Na3Hg2IrO6 (space group C2/m)
functional: r2SCAN meta-GGA
atomic volume: 13.0 Å3/atom

Ca5Au2Sb (space group I4/mcm)
functional: r2SCAN meta-GGA
atomic volume: 28.9 Å3/atom

CaAl3(BO3)4 (space group R32)
functional: r2SCAN meta-GGA
atomic volume: 9.1 Å3/atom

InZr3S6 (space group P21/m)
functional: r2SCAN meta-GGA
atomic volume: 21.6 Å3/atom

Sc11Pd4Ag9 (space group Cmmm)
functional: r2SCAN meta-GGA
atomic volume: 19.2 Å3/atom

Sr3La3MgTe8 (space group R-3m)
functional: r²SCAN+rVV10
atomic volume: 36.7 Å3/atom

C11H15CuN3O5 (space group P-1)
functional: r²SCAN+rVV10
atomic volume: 8.9 Å3/atom

BaB2S4 (space group Cccm)
functional: r2SCAN meta-GGA
atomic volume: 21.6 Å3/atom
measured: BaB2S4 (Cc): volume = 20.99 Å³/atom (diffraction)